DFT results

According to DFT (PBEsol), Mg6GeO8 (Fm-3m) (at 6 GPa) has a cell volume per atom of 9.5 Å³/atom.
At the rVV10 level, Sb4Se4BrCl3 (P3m1) (-3.6% uniaxial strain along [1-100]) shows a cell volume per atom of 28.8 Å³/atom.
According to BEEF-vdW, Pt3Ag (Cmmm) has a cell volume per atom of 16.3 Å³/atom. Experiment gives Pt3Ag (Pm-3m) a volume of 14.83 Å³/atom (diffraction).
According to rMS-RPBEl, alpha-TiAu (+0.8% axial strain in the [001] direction) has a cell volume per atom of 16.8 Å³/atom. When unstrained TiAu (Pm-3m) is measured, the volume is 17.23 Å³/atom (diffraction).
According to mBEEF, L12 TiAl3 (Pm-3m) has a cell volume per atom of 15.4 Å³/atom.
According to DFT (PBEsol), orthorhombic Y2Rh4Ga3BC2 (Amm2) has a cell volume per atom of 15.6 Å³/atom.
According to PET-OMAD-S (machine-learned potential), rhombohedral InGa4P2As3 (R3m) (at a pressure of 4 GPa) has a cell volume per atom of 21.5 Å³/atom.
At the DFT (r2SCAN) level, orthorhombic Nb5Pt (Cmmm) shows a cell volume per atom of 17.4 Å³/atom.
According to hybrid DFT (HSE06), Sc3SeP2 (Immm) has a cell volume per atom of 19.1 Å³/atom.
At the PET-OMAD-S (machine-learned potential) level, cubic HgTl (Pm-3m) shows a cell volume per atom of 26.5 Å³/atom. In the lab, it shows a volume of 25.64 Å³/atom (diffraction).
At the DFT (PBEsol) level, trigonal Sn6STe5 (P-3m1) (-3% (10-10) biaxial strain) shows a cell volume per atom of 28.8 Å³/atom.
At the DFT (PBEsol) level, cubic Fr2BaSrF6 (Fm-3m) (-2% (111) biaxial strain) (remark: doubtful: the cell may not be fully relaxed) shows a cell volume per atom of 23.1 Å³/atom.
At the PET-OMat-S (machine-learned potential) level, tetragonal BaEu3Zn2 (P4mm) shows a cell volume per atom of 34.7 Å³/atom.
According to PET-MAD-S 1.6 (machine-learned potential), rhombohedral CsAuCl6 (R-3) has a cell volume per atom of 29.6 Å³/atom.
According to DFT (r2SCAN), B2 cobalt monoaluminide has a cell volume per atom of 11.2 Å³/atom.
According to HSE12s+SOC, HfV2CN2 (I4mm) has a cell volume per atom of 9.8 Å³/atom.
At the DFT (PBEsol) level, InS (Pnnm) shows a cell volume per atom of 23.1 Å³/atom. Experimentally, InS (Pnnm) has a volume of 23.29 Å³/atom (diffraction).
At the optB86b-vdW level, D019 WIr3 shows a cell volume per atom of 14.6 Å³/atom. Measurements on it find a volume of 14.35 Å³/atom (diffraction).
According to PET-MAD-S 1.6 (machine-learned potential), cubic SrPdF6 (Fm-3m) (+3% (001) biaxial strain) has a cell volume per atom of 21.1 Å³/atom.
According to MACE-MPA-0 (machine-learned potential), cubic Sr2LuFeO6 (Fm-3m) (remark: not the ground state) has a cell volume per atom of 13.3 Å³/atom.
At the DFT (r2SCAN) level, BaRh2Sn (R-3m) (+0.75% uniaxial strain along [0001]) shows a cell volume per atom of 25.5 Å³/atom.
At the WC level, orthorhombic InGaPSb (Pmm2) (+3% (100) biaxial strain) shows a cell volume per atom of 28.4 Å³/atom.
At the DFT-LDA level, hexagonal carborundum (SiC) (P-6m2) (-0.5% axial strain in the [11-20] direction) shows a cell volume per atom of 13.1 Å³/atom. Measurements on unstrained SiC (R3m) find a volume of 10.33 Å³/atom (diffraction).
According to MS-B86bl, orthorhombic ordered Mo0.5W0.5Ge2 (Cmmm) has a cell volume per atom of 15.0 Å³/atom.